Crystal  Symmetry  System  Theory  Remark  Result  expt.
HgZnSeS  Cc  uniaxially strained by -2.4% along [010]  WC  -  theoretical smallest direct gap 0.189 eV  -
CdTe  -  biaxial ε∥ = +1%, (111) plane  GLLB-SC  -  theoretical VBM–CBM gap 1.21 eV  unstrained CdTe (F-43m): band gap 1.44 eV
CaY₂S₃O  Cm  -  SevenNet-0 (machine-learned potential)  -  V/N 23.3 Å³ per atom  -
In₃GaP₂Sb₂  R3m  biaxial ε∥ = +1.2%, (0001) plane  r²SCAN  -  ε⊥ (normal to the (0001) plane) -0.625 %  -
MgSc₂Ni  P4/mmm  -  GGA-PBEsol  -  V/N 19.0 Å³ per atom  -
InGaPBi  P3m1  -  WC  -  bulk modulus 51 GPa  -
BiInSe₃  R3m  pressure: 3 GPa  HSE06+D3(BJ)  -  theoretical VBM–CBM gap 0.90 eV  BiInSe3 (alloy, R-3m): band gap 0.85 eV (film, optical)
MgCd₃Hg₂Se₆  P3m1  -  N12  -  ΔHf -0.49 eV per atom  -
CaHfSb  P4/nmm  -  r²SCAN  -  intrinsic resistivity at 300 K 25.6 micro-ohm cm  -
ScPt2Ga  I-4m2  -  r²SCAN  -  bulk resistivity × MFP, basal plane 12.86 10⁻¹⁶ Ω m²; ρλ along the c-axis 18.42 10⁻¹⁶ Ω m²  -
Ta₂MoSi₆  C222  -  r²SCAN  -  electron-phonon coupling strength λ 0.311; electron mean free path (EMFP) at room temperature 8.162 nm  -
Zr₂WIn  P4/mmm  -  HSE  -  elastic-constant Debye temperature TD 283.8 K  -
OsO₄  I4̄2m  pressure: 4 GPa  HSE06+D3  without LO-TO splitting  highest phonon wavenumber at q = 0 (without LO–TO splitting) 1075 cm^-1  -
Ba₂SrIn  P4/mmm  -  mBEEF  -  V/N 50.9 Å³ per atom  -
AgAuSn₂  P4/mmm  -  WC  -  mean density of states in a window of roughly ±0.2 eV centred on EF 0.436 states/eV per atom  -
rock-salt PbSe  Fm3̄m  -  AM05  -  V/N 29.2 Å³ per atom  volume 28.45 Å³/atom (120 K, diffraction)
Mn₆AlGa₂Si₃  Immm  -  GGA-PBEsol  -  average nearest-neighbor distance around Ga (CN = 12) 2.568 angstrom  -
AuAsO₄  C2/c  cell parameters taken from AuPO₄  HSE  -  theoretical smallest direct gap 3.821 eV  -
MgPb₂SSe₂  Cmc2₁  -  HLE17  -  harmonic average of the effective mass of holes over crystal directions 0.426 mₑ  -
Al₂B₄N₅As  R3  -  PET-OMAD-S (machine-learned potential)  -  Hill shear modulus 120.7 GPa; VRH Young's modulus 301.8 GPa; stiffness matrix element C11 463.8 GPa; stiffness matrix element C12 132.5 GPa; stiffness matrix element C13 79.81 GPa; stiffness matrix element C33 335.4 GPa  -
Tl₂LiAgThO₄  Cm  -  GGA-PBEsol  -  bulk modulus 36 GPa  -
Ta₄CuAg₃Al₄  P2/m  -  r²SCAN  -  mean density of states in a window of roughly ±0.4 eV centred on EF 0.510 states/eV per atom; highest Γ-point phonon frequency of the simulation cell 482.4 cm^-1; enthalpy of mixing ΔH_mix from the Imma end members TaCuAl and TaAgAl 5.938 meV per atom  -
hexagonal-diamond Ge  P6₃/mmc  uniaxially strained by +1.5% along [11̄00]  r²SCAN  -  avg. transverse strain εT -0.252 %  -
MoV  Pm-3m  -  r²SCAN  -  mass density 8.538 g/cm^3; mean nearest-neighbour (NN) spacing 2.647 angstrom; cell parameter a 3.057 angstrom; average nearest-neighbor distance at the 8-coordinate V site 2.647 angstrom  -
CdRhNiTl  F4̄3m  -  HSE  -  ΔHf -0.03 eV per atom  -
HfAuCuZn  F4̄3m  -  HSE  -  stiffness matrix element C44 58.85 GPa; νH 0.391  -
LaPtC₂  Amm2  -  GGA-PBEsol  -  mass density 9.815 g/cm^3; mean nearest-neighbour (NN) spacing 1.925 angstrom; cell parameter a 3.944 angstrom; unit cell dimension b 4.704 angstrom; c-axis length 6.529 angstrom; average nearest-neighbor distance at the 4-coordinate Pt site 2.106 angstrom  -
Ti3S2Te4  P3m1  -  rVV10  -  lowest zone-center optical phonon frequency (negative if imaginary) 20.03 cm^-1  -
LuSeF  P4/nmm  -  GGA-PBEsol  doubtful  static dielectric constant 18.0  -
BeZn₂Te₃  Cc  -  r²SCAN  -  V/N 26.4 Å³ per atom  -
In4Ga2As3Sb3  P3m1  +1% uniaxial strain along [1-100]  HISS  -  V/N 29.4 Å³ per atom  -
InGaAlSb₃  Cc  -  HSE  -  average nearest-neighbor distance around Sb (CN = 4) 2.721 angstrom  -